Simulation summary

Calculations on Y2NiPtSb2 (P-4m2) with r²SCAN+rVV10 yield a computed band gap of 0.15 eV.
With DFT-PBE, we obtain for the HfVSi4 (010) surface (Amm2) (5.4 Å thick) a computed band gap of 0.00 eV.
With PBEsol+D3(BJ), we obtain for ordered Ga0.6Al0.4As (Imm2) a computed band gap of 0.66 eV. Experiment gives Ga0.6Al0.4As (alloy, F-43m) a band gap of 1.92 eV (film, 296 K, band-edge photoluminescence peak energy, composition by AES).
Calculations on the ordered In0.5Ga0.5N (11-20) surface (P3m1) (10.1 Å thick) with HSE06@PBE yield a computed band gap of 1.65 eV. Measurements on In0.5Ga0.5N (alloy, wurtzite, P63mc) find a band gap of 1.75 eV (film, 295 K, optical absorption).
Calculations on the (10-10) surface of 2H-SiC (P63mc) (8.0 Å film, hydrogen-capped) with RPBE yield a computed band gap of 3.00 eV. As measured, bulk SiC (2H, P63mc) has a band gap of 3.2 eV.
Calculations on the ordered Hf0.25Ti0.75 (110) surface (P4/mmm) (8.5 Å thick) with r²SCAN+SOC yield a computed band gap of 0.00 eV.
Calculations on the ordered Ge0.5Si0.5O2 (010) surface (P21/c) (10.9 Å thick) with HSE06@PBE yield a computed band gap of 4.58 eV.
With DFT-r2SCAN, we obtain for the MgCd2SeTe2 (010) surface (Cm) (9.0 Å thick) a computed band gap of 2.25 eV.
Calculations on rock-salt strontium selenide (Fm-3m) with HSE03 yield a computed band gap of 2.87 eV. As measured, it has a band gap of 3.81 eV (NaCl structure, 2 K, indirect, X-Gamma).
With PBE+D3(BJ), we obtain for a 2D sheet of Ta2NiS5 (tantalum nickel sulfide) (Cmcm) (thickness 1 layer) a computed band gap of 0.00 eV. In experiments on Ta2NiS5 (Cmcm), the optical gap is 0.27 eV (for direct transitions, at an unstated temperature, by infrared spectroscopy, on a single crystal).
With DFT-PBE, we obtain for the rock-salt tantalum carbide (110) surface (Fm-3m) (9.5 Å thick) a computed band gap of 0.00 eV.
Calculations on a 2D sheet of CrSiTe3 (chromium silicon telluride) (R-3) (3L) with DFT (LDA) yield a computed band gap of 0.54 eV. When bulk CrSiTe3 (layered rhombohedral R-3) is measured, the band gap is 0.4 eV (single crystal, 300 K, UV-visible absorption).
With DFT-PBEsol, we obtain for a (010) slab of Ta2O5 (tantalum pentoxide) (Pmmn) (19.5 Å thick) a computed band gap of 0.88 eV. In experiments on bulk Ta2O5 (phase not stated), the band gap is 3.85 eV (crystalline).
Calculations on a (001) film of Sr2AuC (about 10 Å thick, with Al for the outermost Au) with DFT-PBE yield a computed band gap of 0.00 eV.
With DFT-PBEsol, we obtain for a thin (110)-oriented layer of LuSe (lutetium monoselenide) (roughly 10 Å in thickness, outermost Lu sites occupied by Sn) a computed band gap of 0.00 eV.
Calculations on the tetragonal hafnium oxide (100) surface (5.4 Å thick) with DFT (LDA) yield a computed band gap of 2.58 eV. As measured, bulk HfO2 (P21/c) has a band gap of 5.9 eV.